compound	space group	method	estimated Stokes shift of the Eu²⁺ emission [eV]	predicted full width at half maximum of Eu²⁺ emission at room temperature [meV]
monoclinic BaLa2O4	No. 9	an estimate of Eu²⁺'s light (r²SCAN+U ΔSCF and a learned potential's force constants)	0.71	344